Calculated properties

BaSr2Mn2Si4O14 (space group C2), neutral Si vacancy (site 1 of 2), 46-atom cell, from the pure elements
functional: HSE06
remark: doubtful
defect formation energy: 11.77 eV

Ta5W6Mo (001) (space group Immm), 6.8 Å thick film
functional: HSE06
density of states within about 0.2 eV of the Fermi level: 0.756 states/eV per atom

tricopper germanide (Cu3Ge) (space group I4/mmm), (100) slab, 11.0 Å thick film
functional: HISS
computed band gap: 0.00 eV

Ca2PdNi3As4 (space group P-4m2), substitutional In impurity at the Pd site, sublattice concentration 1/4
functional: LDA
remark: doubtful: it includes the strain energy of another functional's geometry
substitution energy: 1.37 eV

Nb2TiMoC4 (100) (space group I-4m2), 4.4 Å thick film
functional: PBEsol
computed band gap: 0.00 eV

CdHg6SeTe6 (space group Imm2), Ga substituting for Hg (site 1 of 3), 1 in 12
functional: N12
remark: doubtful: it includes the strain energy of another functional's geometry
substitution energy: 0.03 eV

YAu2Al4Si (space group P4/nmm)
functional: optB86b-vdW
density of states within about 0.4 eV of the Fermi level: 0.233 states/eV per atom

Zr2Sn3Se10 (space group C2/m), neutral Zr self-interstitial, pure-element reservoirs, 30-atom supercell
functional: rVV10
remark: doubtful: it relaxed to a cell whose proportions differ from the given one's by over 8%
defect formation energy: -2.87 eV

Mg4Pd2Sn5 (space group P2/m), Sb substituting for Sn (site 2 of 3), 1 in 15
functional: r2SCAN
remark: doubtful
substitution energy: -0.01 eV

TiTe2 (space group P63mc), sheet, 3 layers
functional: rVV10
work function: 5.05 eV
observed: TiTe2 (1T-CdI2 type, P-3m1): work function = 5.5 eV ((001) face, very-low-energy electron diffraction)

In2Se (space group P63/mmc)
functional: r2SCAN
volume: 28.0 Å³ per atom

hafnium trisulphide (HfS3) (space group P2_1/m)
functional: rev-vdW-DF2
volume: 20.2 Å³ per atom

RbLi2YCl6 (11-20) (space group R-3), 13.0 Å thick film
functional: HISS
remark: doubtful: it includes the strain energy of another functional's geometry
surface energy: 0.22 J/m²

Th2Al2C3 (space group Pnnm), La substituting for Th, 1 in 8
functional: AM05
density of states within about 0.4 eV of the Fermi level: 0.247 states/eV per atom

AgAl (space group P4/mmm), (100) surface, 4.3 Å film
functional: vdW-DF
work function: 4.05 eV

dicesium uranium hexabromide (Cs2UBr6) (space group Fm-3m), (111) slab, 19.1 Å thick film
functional: r2SCAN
largest spin moment on one atom: 2.088 μB